crystal, symmetry, method, remark, result, experiment
perovskite potassium tantalate, -, DFT (r2SCAN), without LO-TO splitting, maximum zone-center phonon frequency (no LO-TO splitting) 530 1/cm, "highest zone-centre phonon 546 cm⁻¹ (single crystal, 300 K, hyper-Raman scattering)"
BiVO2(SeO3)2, P21/c, PBE0, -, atomic volume 14.4 Å^3/atom, "volume 13.71 Å³/atom (293 K, diffraction)"
La5Si3, I4/mcm, LAK, -, atomic volume 29.5 Å^3/atom, volume 28.05 Å³/atom (diffraction)
rutile SnO2, P42/mnm, MS2, -, bulk elastic modulus 186 GPa, "bulk modulus 212.31 GPa (rutile, 298 K, adiabatic, Hill average from single-crystal constants, ultrasonic pulse)"